First-principles data

1. rhombohedral In2PbZnCl6 (No. 148), on the lattice of In2PbMnCl6: r²SCAN avg. NN distance rNN 2.650 angstrom, mean Zn-site bond distance (CN = 6) 2.478 angstrom
2. hexagonal Nb2CrPt9 (No. 194): PBE magnetic moment per atom 0.33 μB per atom
3. Cu2MnAlO4 (P-3m1): CHGNet 0.3.0 (machine-learned potential) (remark: without LO-TO splitting) highest Γ-point phonon frequency 675 1/cm
4. CuInTe2 (I-42d): PBEsol volume 29.6 Å^3/atom [expt.: volume 29.33 Å³/atom (diffraction)]
5. orthorhombic ordered Sr1.5Ca1.5Zn (No. 51): WC mean density of states in a window of roughly ±0.4 eV centred on EF 0.882 states/eV per atom
6. Sr2BiSbO6 (R-3): PBEsol+D3 calculated minimum vertical band gap 2.789 eV
7. monoclinic Al2InGaSe2S2 (No. 8), Cm order with 67% unlike pairs: rev-vdW-DF2 (remark: doubtful: it relaxed to a cell whose proportions differ from the given one's by over 8%) total energy minus that of the Cm configuration in which 0% of pairs are unlike -6.290 meV atom⁻¹
8. triclinic BaIn (No. 2): r²SCAN bulk modulus B 24 GPa
9. tetragonal BaPtHgGa2 (No. 119): r²SCAN (remark: doubtful) unit cell dimension c 10.34 angstrom
10. rhombohedral Bi8Te3 (No. 166), at 6 GPa: HSE06 calculated VBM–CBM gap 0.00 eV
11. Fe5B2Si (I4/mcm), at 6 GPa: PBEsol ΔV/V -2.632 %
12. hexagonal In3NiAl3Ge2 (No. 189): r²SCAN crystal density 6.216 g/cm3, avg. NN distance rNN 2.627 angstrom, a-axis lattice constant 6.910 angstrom, unit cell dimension c 4.065 angstrom, mean Ni-site bond distance (CN = 9) 2.600 angstrom
13. Co3AgAl4 (P3m1): r2SCAN+rVV10 aggregate shear-wave velocity VS 2.720 km/s, elastic-constant Debye temperature TD 380.8 K
14. monoclinic C6H6BrNO (No. 4): HISS+SOC calculated VBM–CBM gap 5.14 eV
15. orthorhombic Mn2C (No. 58), spins up-up-down-down: HSE12 mean density of states in a window of roughly ±0.4 eV centred on EF 0.234 states/eV per atom, highest spin moment of any atom 2.734 Bohr magnetons
16. B2 W0.5Mo0.5 (No. 221), +1% biaxial strain in the (001) plane: TPSS volume 15.9 Å^3/atom
17. double perovskite Ba2CdReO6: PBEsol magnetic moment per atom 0.10 μB per atom [expt.: Ba2CdReO6 (I4/m): saturation moment per atom 0.021 μB (polycrystal, 2 K, magnetometry at 7 T)]
18. orthorhombic CrAu2 (No. 62): MACE-MPA-0 (machine-learned potential) (remark: not the ground state) G_VRH 37.30 GPa, modulus of elasticity (Hill average) 102.0 GPa, Poisson's ratio (Hill) 0.368, polycrystalline longitudinal sound velocity 3.543 km/s, aggregate shear-wave velocity VS 1.619 km/s, elastic-constant Debye temperature TD 209.8 K
19. rhombohedral ZnMn2CrO6 (No. 146): r²SCAN volume 9.7 Å^3/atom
20. Cu2C2N2TeSe (P3m1): r2SCAN50 calculated VBM–CBM gap 4.74 eV
21. orthorhombic CoPtO3 (No. 65): r²SCAN magnetic moment per atom 0.40 μB per atom
22. CuBC4N4 (P-43m), +1% biaxial strain in the (110) plane: PET-OMat-S (machine-learned potential) energy relative to the unstrained structure 0.416 meV atom⁻¹, average in-plane normal stress (+ tensile, − compressive) 0.391 GPa
23. trigonal HgZn3S3Te (No. 156): PET-MAD-S 1.6+D3(BJ) (machine-learned potential) lowest zone-centre optic mode frequency (negative when imaginary) 29.50 1/cm
24. cubic KFeO3 (No. 221): r²SCAN mean density of states in a window of roughly ±0.2 eV centred on EF 0.316 states/eV per atom, electron spin polarization in an energy window around EF -51.63 %, G_VRH 97.01 GPa, modulus of elasticity (Hill average) 234.8 GPa, stiffness matrix element C11 268.6 GPa, stiffness matrix element C44 94.88 GPa